First-principles data

## CrCoGe (P6_3/mmc)
DFT-PBEsol results
volume: 11.8 Å³ per atom
measured: volume 12.43 Å³/atom (300 K, diffraction)

## La4Ni4Ge2AsP (Imm2), +2.4% uniaxial strain along [010]
PET-MAD-S 1.6 (machine-learned potential) results
volume: 20.6 Å³ per atom

## TiAlCu3 (R-3m), R-3m order with 57% unlike pairs
DFT-PBEsol results
magnetic moment: 0.07 μB per atom

## Ta6Sn2As (P-62m)
DFT-PBEsol results
formation energy: -0.10 eV per atom